Computed values

Measurements on LiBa4Ga5Se12 (P-421c) find a volume of 27.35 Å³/atom (93 K, diffraction). SCAN gives LiBa4Ga5Se12 (P-421c) an atomic volume of 27.9 Å^3/atom.

In experiments on GeI2 (P-3m1), the band gap is 2.59 eV (optical measurement). HSE predicts that CdI2-type GeI2 (P-3m1) has a theoretical smallest valence-to-conduction band separation at the same k-point of 2.99 eV.

In experiments on Bi12SiO20 (I23), the volume is 15.63 Å³/atom (diffraction). MS2 gives Bi12SiO20 (I23) an atomic volume of 15.5 Å^3/atom.

As measured, Bi2Nb2O9Sr (Cmc21) has a band gap of 3.43 eV (orthorhombic). HSE gives Aurivillius-phase Bi2Nb2O9Sr (Cmc21) a theoretical smallest valence-to-conduction band separation at the same k-point of 3.77 eV.

In experiments on FeHoO3 (Pnma), the optical gap is 2.07 eV (taking the gap as direct, at room temperature, from a Tauc plot of absorbance, on a polycrystal). PBE0 predicts that holmium orthoferrite (FeHoO3) (remark: 4f levels left out) has a theoretical band-gap energy of 4.41 eV.

PBE0 gives scheelite-type GeO4Zr an enthalpy of formation of -2.68 eV/atom.

Measurements on ClNa (Fm-3m) find a static permittivity of 5.9. LDA predicts that ClNa has a low-frequency dielectric constant of 5.5.

r2SCAN+U predicts that marokite (CaMn2O4) has a theoretical smallest valence-to-conduction band separation at the same k-point of 2.26 eV.

Measurements on EuS (Fm-3m) find a C11 of 130 GPa (ultrasonic velocity) and a C12 of 11 GPa (ultrasonic velocity). BEEF-vdW predicts that rock-salt EuS (Fm-3m) has a modulus of elasticity in shear (isotropic) of 36.1 GPa, an aggregate Young's modulus of 85.9 GPa, a ν_iso of 0.190, a second-order elastic constant C11 of 119 GPa, a second-order elastic constant C12 of 9.9 GPa and a second-order elastic constant C13 of 9.9 GPa.

Experimentally, As2O3 (P21/c) has a band gap of 4.0 eV (monoclinic). G0W0 from r2SCAN gives claudetite (As2O3) (P21/c) (r2SCAN+rVV10 optimized structure) a theoretical band-gap energy of 6.01 eV.

In experiments on Au3Pd (alloy, Fm-3m), the formation enthalpy is -32 kJ/mol (298 K, direct reaction calorimetry). r²SCAN gives L12 Au3Pd an enthalpy of formation of -0.09 eV/atom.

When BeO (P63mc) is measured, the zone-centre TO phonon is 725 cm⁻¹ (wurtzite, single crystal, E1). GGA-PBEsol gives α-BeO (remark: the highest polar mode's) an ωTO(Γ) of 730 cm^-1.

AM05 gives LaPt (Cmcm) an atomic volume of 24.3 Å^3/atom.

HSE predicts that alpha-GeSe has a low-frequency dielectric constant of 18.0.

Experiment gives SiV3 (Pm-3n) a volume of 13.03 Å³/atom (diffraction). GGA-PBEsol predicts that A15 SiV3 has an atomic volume of 12.6 Å^3/atom.

When InKO6Te2 (Pnma) is measured, the volume is 16.01 Å³/atom (298 K, diffraction). r²SCAN predicts that orthorhombic InKO6Te2 (Pnma) has an atomic volume of 16.3 Å^3/atom.

In experiments on OZn (P63mc), the highest zone-centre phonon is 552 cm⁻¹ (the silent B1 mode, at 10 K, by inelastic neutron scattering, on a single crystal). vdW-DF-cx predicts that OZn (remark: without LO-TO splitting) has a highest optical phonon frequency at Γ of 529 cm^-1.

Measurements on FeNi3 (Pm-3m) find a volume of 11.14 Å³/atom (diffraction). r2SCAN+D3 predicts that L12 FeNi3 has an atomic volume of 10.7 Å^3/atom.

HSE06+D3 predicts that Sr2InNbO6 (P21/c) has a theoretical band-gap energy of 5.48 eV.

Experimentally, MgO (Fm-3m) has a volume of 9.34 Å³/atom (diffraction). rVV10 predicts that MgO has an atomic volume of 9.6 Å^3/atom.

HSE predicts that ZnWO4 (P2/c) (on the r2SCAN structure) has a theoretical smallest valence-to-conduction band separation at the same k-point of 4.44 eV.

Measurements on GaSe8V4 (rhombohedral distorted lacunar spinel, R3m) find a saturation moment per atom of 0.06538 μB (1.8 K, SQUID magnetometry). B3LYP predicts that lacunar spinel GaSe8V4 (F-43m) has a total magnetic moment per atom of 0.54 μB/atom.

As measured, B6BrK3O10 (R3m) has a = 10.115, c = 8.859 Å (single crystal). vdW-DF2 predicts that rhombohedral B6BrK3O10 (R3m) has an a-axis lattice constant of 10.264 Å and a c-axis length of 8.980 Å.

r2SCANh gives Cs2NaBiCl6 (Fm-3m) an enthalpy of formation of -1.88 eV/atom.